[PET-OMat-S (machine-learned potential)] InGaAlN3 (space group P3m1): V/N = 12.8 Å^3/atom
[rev-vdW-DF2] AlN (space group P63/mmc): V/N = 15.5 Å^3/atom [lab value: AlN (P63mc): volume = 10.43 Å³/atom (diffraction)]
[LDA] antifluorite disodium selenide: V/N = 24.6 Å^3/atom [lab value: volume = 26.31 Å³/atom (diffraction)]
[PBE] Cs2NiAuF6 (space group Fm-3m): V/N = 17.0 Å^3/atom
[EAM (force field)] NiAl3 (space group R-3m), +0.75% biaxial strain in the (0001) plane: V/N = 14.3 Å^3/atom
[PBE] SnTeO4 (space group Cmmm): V/N = 13.8 Å^3/atom
[r2SCAN] Li3TaO4 (trilithium tantalate) (space group Pmn2_1), -0.5% uniaxial strain along [001]: V/N = 11.1 Å^3/atom [lab value: unstrained Li3TaO4 (C2/c): volume = 9.39 Å³/atom (diffraction)]
[rev-vdW-DF2] ordered VSe0.75Te1.25 (space group P3m1): V/N = 23.3 Å^3/atom
[SevenNet-0 (machine-learned potential)] face-centered cubic gold: V/N = 18.1 Å^3/atom [lab value: volume = 16.96 Å³/atom (diffraction)]
[PBEsol] ordered In0.4Ga0.6As (space group R3m): V/N = 24.9 Å^3/atom
[r2SCAN] In2GaAlP4 (space group P-4m2), +0.5% biaxial strain in the (001) plane: V/N = 23.0 Å^3/atom
[SevenNet-l3i5 (machine-learned potential)] HfW3Mo2N6 (space group C2/m), at 6 GPa: V/N = 10.3 Å^3/atom
[PBEsol] rock-salt vanadium monocarbide, -1% biaxial strain in the (001) plane: V/N = 8.6 Å^3/atom [lab value: unstrained VC (Fm-3m): volume = 9.14 Å³/atom (diffraction)]
[PET-OMAD-S (machine-learned potential)] Cu4AlGa3O8 (space group P-3m1), +2.4% biaxial strain in the (0001) plane: V/N = 11.1 Å^3/atom
[r2SCAN] rhombohedral double perovskite Ba2BiTaO6: V/N = 15.8 Å^3/atom
[PBE] ordered In0.5Ga0.5N (space group P3m1), -3% biaxial strain in the (11-20) plane: V/N = 13.4 Å^3/atom
[LDA] ScB3N4 (space group Pmm2): V/N = 9.9 Å^3/atom
[optB88-vdW] BiSbSeTe2 (space group R3m): V/N = 33.7 Å^3/atom
[PET-OMat-S (machine-learned potential)] Mg6S3SeTe2 (space group P3m1): V/N = 27.2 Å^3/atom
[PBEsol] fluorite-type nickel disilicide: V/N = 13.1 Å^3/atom [lab value: volume = 13.17 Å³/atom (diffraction)]
[LDA] TlGaSeTe (space group P4/mbm): V/N = 26.9 Å^3/atom
[MACE-MPA-0+D3(BJ) (machine-learned potential)] Ba2ZrTiO6 (space group Pmm2), started as Pmm2: V/N = 14.2 Å^3/atom
[PBE] hexagonal germanium oxide: V/N = 14.0 Å^3/atom [lab value: volume = 13.53 Å³/atom (diffraction)]
[optB88-vdW] Ga2AlN3 (space group Immm): V/N = 9.4 Å^3/atom
[PBEsol+U] GdIr3 (space group Pm-3m): V/N = 16.3 Å^3/atom
[rev-vdW-DF2] FePS3 (iron thiophosphate) (space group C2/m), +1.2% biaxial strain in the (001) plane (remark: not the ground state): V/N = 19.1 Å^3/atom [lab value: unstrained FePS3 (C2/m): volume = 19.57 Å³/atom (diffraction)]
[rev-vdW-DF2] InBNAs (space group P3m1): V/N = 16.1 Å^3/atom
[PET-MAD-S 1.6 (machine-learned potential)] LiInS2 (lithium indium sulfide) (space group P3m1): V/N = 22.9 Å^3/atom [lab value: LiInS2 (Pna21): volume = 22.43 Å³/atom (diffraction)]
[PBE] CsRbMnCl4 (space group I4mm), spins alternating (101) planes: V/N = 31.6 Å^3/atom
[PET-OMat-S (machine-learned potential)] CuZn2GaS4 (space group I-42m), -0.75% uniaxial strain along [001]: V/N = 19.6 Å^3/atom [lab value: unstrained CuZn2GaS4 (I-42m): volume = 19.03 Å³/atom (299 K, diffraction)]
[SCAN] NbCu (space group P-6m2): V/N = 15.0 Å^3/atom
[PET-MAD-S 1.6 (machine-learned potential)] CsLuS2 (space group R-3m): V/N = 27.6 Å^3/atom